{"formula": "Pb2SnSe3", "sg": "P-3m1", "xc": "HSE06", "calculated smallest direct gap [eV]": 0.462, "lab value": "Pb2SnSe3 (alloy, Fm-3m): band gap = 0.1 eV (film, doped, 2 K, infrared Landau-level magneto-spectroscopy)"}
{"formula": "Co3Ni4", "sg": "I4/mmm", "case": "[001] axis strained by +2.4%, remaining dimensions unchanged", "xc": "PET-OMat-S (machine-learned potential)", "energy relative to the unstrained cell [meV/atom]": 5.130, "uniaxial stress, positive in tension [GPa]": 6.232}
{"formula": "Pb2SnTiO6", "sg": "Fm-3m", "case": "+0.75% biaxial strain in the (001) plane", "xc": "HSE06", "calculated smallest direct gap [eV]": 3.623}
{"formula": "Cs2CeCl6", "sg": "P-3m1", "xc": "r²SCAN", "bulk modulus [GPa]": 15}
{"formula": "Pb4S3Te", "sg": "C2/c", "xc": "PET-OMat-S (machine-learned potential)", "volume [Å³ per atom]": 29.1}
{"formula": "TaPd", "sg": "P4/nmm", "case": "(001) in-plane biaxial strain of +1.5%", "xc": "OFR2", "density of states within about 0.2 eV of the Fermi level [states/eV per atom]": 0.552, "mean Fermi velocity [10⁵ m/s]": 4.411, "energy relative to the unstrained cell [meV/atom]": 6.955, "mean in-plane stress, positive in tension [GPa]": 4.667}
{"formula": "Au5Zn4Sn", "sg": "P4/mmm", "xc": "PET-OMat-S (machine-learned potential)", "elastic constant C11 [GPa]": 98.78, "elastic constant C12 [GPa]": 92.79, "elastic constant C13 [GPa]": 91.94, "elastic constant C33 [GPa]": 96.97, "elastic constant C44 [GPa]": -2.83}
{"formula": "K2ZrTaS6", "sg": "Fm-3m", "xc": "HSE06", "lowest optical phonon at the zone centre (negative if imaginary) [cm⁻¹]": -95.02}